Calculations on defect chalcopyrite HgAl$_{2}$Se$_{4}$ with HSE06+D3 yield a mean atomic volume of 24.6 Å^3/atom. Experimentally, HgAl2Se4 (I-4) has a volume of 24.99 Å³/atom (diffraction). Calculations on KGaBr4 in P212121 with r2SCAN+rVV10 yield a mean atomic volume of 33.7 Å^3/atom. With r2SCAN+rVV10, we obtain for GaAlSb2 in P-4m2 a mean atomic volume of 28.8 Å^3/atom. With r2SCAN+rVV10, we obtain for Rb$_{2}$PdBr$_{4}$ in P4/mmm a mean atomic volume of 35.9 Å^3/atom. Calculations on KHgF$_{3}$ in R3m with r²SCAN yield a mean atomic volume of 19.4 Å^3/atom. Experiment gives KHgF3 (Cmmm) a volume of 17.15 Å³/atom (diffraction). Calculations on AcTe in Fm-3m with r2SCAN+rVV10 yield a mean atomic volume of 37.1 Å^3/atom. With r²SCAN, we obtain for MgZn2-type KAg$_{2}$ a mean atomic volume of 24.1 Å^3/atom. Calculations on UWO$_{6}$ in Amm2 with r2SCAN+D4 yield a mean atomic volume of 16.1 Å^3/atom. With GGA-PBE, we obtain for RbTh3As4 in R-3m a mean atomic volume of 30.7 Å^3/atom. With r2SCAN+rVV10, we obtain for cotunnite-type PbBr2 in Pnma a mean atomic volume of 30.2 Å^3/atom. In the lab, it shows a volume of 30.32 Å³/atom (diffraction). With r²SCAN, we obtain for GdPtGe in Pnma a mean atomic volume of 19.8 Å^3/atom. With r2SCAN+rVV10, we obtain for SrHgO2 in R-3m a mean atomic volume of 19.9 Å^3/atom. Experimentally, SrHgO2 (P3221) has a volume of 20.14 Å³/atom (diffraction). Calculations on TlPbLaF6 in Cmcm with r²SCAN yield a mean atomic volume of 18.0 Å^3/atom. Calculations on ordered ZrIn$_{0.5}$Ga$_{2.5}$ in I4/mmm with r²SCAN yield a mean atomic volume of 18.0 Å^3/atom. Calculations on Hg3Se2F2 in I213 with r2SCAN+rVV10 yield a mean atomic volume of 20.4 Å^3/atom. Calculations on Au$_{2}$Be in I4/mmm with GGA-PBE yield a mean atomic volume of 14.6 Å^3/atom. With r²SCAN, we obtain for 3R-CaSi$_{2}$ a mean atomic volume of 22.4 Å^3/atom. Experiment gives CaSi2 (P-3m1) a volume of 22.25 Å³/atom (diffraction). With r²SCAN, we obtain for HoBiO3 in R3c a mean atomic volume of 15.6 Å^3/atom. With r²SCAN, we obtain for KClF$_{6}$ in R-3m a mean atomic volume of 14.3 Å^3/atom. Calculations on CsRhPb$_{4}$ in I4/mcm with GGA-PBE yield a mean atomic volume of 35.7 Å^3/atom. Calculations on CeThO4 in P4/mmm with r2SCAN+rVV10 yield a mean atomic volume of 13.9 Å^3/atom. With r²SCAN, we obtain for Eu$_{2}$O$_{2}$S in P-3m1 a mean atomic volume of 17.6 Å^3/atom. Calculations on Pd4Se in P-421c with r²SCAN yield a mean atomic volume of 15.8 Å^3/atom. With GGA-PBE, we obtain for Ac$_{2}$Ir$_{5}$B$_{4}$ in Fmmm a mean atomic volume of 15.2 Å^3/atom. Calculations on Pd$_{13}$Tl$_{3}$ in P4/mmm with r²SCAN yield a mean atomic volume of 16.1 Å^3/atom. With r2SCAN+rVV10, we obtain for Sr$_{3}$Ga$_{2}$O$_{5}$I$_{2}$ in I4/mmm a mean atomic volume of 18.2 Å^3/atom. With r2SCAN+rVV10, we obtain for LuBiO$_{4}$ in I-4m2 a mean atomic volume of 15.6 Å^3/atom. Calculations on SrAlSi in P-6m2 with r²SCAN yield a mean atomic volume of 24.9 Å^3/atom. With r2SCAN+rVV10, we obtain for LiTl$_{2}$InCl$_{6}$ in I4/m a mean atomic volume of 24.9 Å^3/atom. With r2SCAN+rVV10, we obtain for FeOBr in Pmmn a mean atomic volume of 17.8 Å^3/atom. Calculations on Sr$_{3}$CaTiO$_{6}$ in R-3c with r²SCAN yield a mean atomic volume of 14.3 Å^3/atom. Calculations on CaLuIr2 in Fm-3m with GGA-PBE yield a mean atomic volume of 19.2 Å^3/atom.